First-principles data

crystal  symmetry  system  theory  remark  result  measured
Ir₂ZnGa  Fm3̄m  -  DFT-HSE06  -  computed band gap 0.00 eV  -
RuFeP₂  P2₁/m  (001) in-plane biaxial strain of -0.5%  PET-OMat-S (machine-learned potential)  -  volume 12.4 Å³/atom  -
LaTaN2O  Fmmm  +1.5% biaxial strain in the (001) plane, other dimensions held  DFT-HSE06  doubtful  electron effective mass 0.37 m_e  -
WAs  Cmcm  (001) in-plane biaxial strain of +3%  DFT-r2SCAN  -  lattice constant a 3.363 Å; lattice constant b 9.284 Å; lattice constant c 12.47 Å; density 13.24 g/cm³; mean distance to the nearest neighbour 2.560 Å; shortest distance from As to its first shell of neighbours 2.528 Å  -
InAl3BN5  Cm  -  DFT-r2SCAN  -  electron effective mass 0.35 m_e  -
Cd₂Hg₂Te₃S  P1  -  DFT-HSE06  -  volume 32.7 Å³/atom  -
Sn₃S₄Te₂  P3m1  -  r²SCAN+D3(BJ)  -  formation energy -0.12 eV/atom  -
SrSbS₄  P1̄  (001) in-plane biaxial strain of +1.5%  DFT-PBEsol  -  volume 25.2 Å³/atom  -
Sb  Im3̄m  -  HSEsol  -  volume 25.4 Å³/atom  Sb (R-3m): volume = 29.99 Å³/atom (78 K, diffraction)
C₄Te₆  P2₁/c  -  DD-RSH-CAM+SOC  -  onset of strong absorption (10 per μm) 1.370 eV; reflectance at 589 nm 39.88 %; refractive index at 589 nm 3.577; extinction coefficient at 589 nm 1.688; refractive index at 193 nm 1.907; extinction coefficient at 193 nm 1.696  -
TaNbN2  Imm2  -2% biaxial strain in the (001) plane  vdW-DF2  -  volume 11.3 Å³/atom  -
Au₄Pb  I4/mmm  -  PET-OMat-S (machine-learned potential)  -  formation energy 0.17 eV/atom  -
VSiSe  P4/nmm  -  r²SCAN+rVV10  -  computed band gap 0.00 eV  -
CBrN  P4/nmm  -  vdW-DF3-opt1  -  computed smallest direct gap 5.010 eV  -
TaRuNiPt  Pmmm  -  BEEF-vdW  -  volume 14.5 Å³/atom  -
CdV₂O₆  P3̄1m  -  CHGNet 0.3.0 (machine-learned potential)  -  elastic constant C44 22.06 GPa; Poisson's ratio (Hill average) 0.371; longitudinal speed of sound in a polycrystal 5.393 km/s; transverse speed of sound in a polycrystal 2.444 km/s; elastic Debye temperature 360.3 K  -
RuPt  P4/mmm  applied [001]–[100] shear of +1.12%  DFT-PBEsol  -  density of states within about 0.2 eV of the Fermi level 1.334 states/eV per atom; mean Fermi velocity 4.851 10⁵ m/s; energy relative to the unstrained cell 1.304 meV/atom; shear stress 2.582 GPa  -
BiSbSe₄  C2/m  -  PET-OMat-S (machine-learned potential)  doubtful: it includes the strain energy of another functional's geometry  formation energy -0.16 eV/atom  -
VNi₅As  P4/mmm  -  DFT-r2SCAN  -  density of states within about 0.2 eV of the Fermi level 0.777 states/eV per atom; spin polarisation near the Fermi level 47.67 %; largest spin moment on one atom 1.027 μB; orbital moment of the most magnetic element 0.000 μB  -
Pt₃Pd₂In  Fddd  -  TASK  -  density of states within about 0.4 eV of the Fermi level 0.753 states/eV per atom  -
Ag₂CdSiS₂Se₂  C2  (001) in-plane biaxial strain of -0.8%  PET-MAD-S 1.6 (machine-learned potential)  -  volume 23.7 Å³/atom  -
Pb2Zn4SSe5  Cm  -  DFT-r2SCAN  -  electron effective mass 0.90 m_e  -
Mg₃YLu₂Co₂Au  Amm2  -  vdW-DF-C09  doubtful: it includes the strain energy of another functional's geometry  formation energy -0.27 eV/atom  -
ZrSnS₄  P4̄m2  under uniaxial strain of -2% in the [001] direction  SCAN0  -  computed smallest direct gap 2.742 eV  -
Cs4In4As3P  P1  -  DFT (LDA)  -  computed band gap 0.38 eV  -
tetragonal PbWO₄  -  under uniaxial strain of -0.5% in the [001] direction  DFT-PBEsol  -  hole mass (harmonic mean over directions) 1.381 m_e; energy relative to the unstrained cell 0.152 meV/atom; uniaxial stress, positive in tension -0.331 GPa  -
CrHfTaC₃  Imm2  -  mBEEF  doubtful: it includes the strain energy of another functional's geometry  formation energy -0.48 eV/atom  -
InGaMgO₄  R3m  (0001) in-plane biaxial strain of -0.8%  PET-OMAD-S+D3(BJ) (machine-learned potential)  -  energy relative to the unstrained cell 1.425 meV/atom; mean in-plane stress, positive in tension -2.445 GPa  -
Na₂AgRhCl₆  Fm3̄m  -  DFT-r2SCAN  -  volume 24.2 Å³/atom  -
Fe₆SnSi  P4/mmm  NM calculation  DFT-r2SCAN  doubtful: it relaxed to a cell whose proportions differ from the given one's by over 8%  density of states within about 0.2 eV of the Fermi level 1.825 states/eV per atom  -
Bi2GeO5  Cmc21  -1% biaxial strain in the (100) plane  DFT-r2SCAN  -  electron effective mass 0.51 m_e  -
Mg₂SnSiN₄  I4̄2m  at a pressure of 1.5 GPa  EV93  -  computed smallest direct gap 2.295 eV  -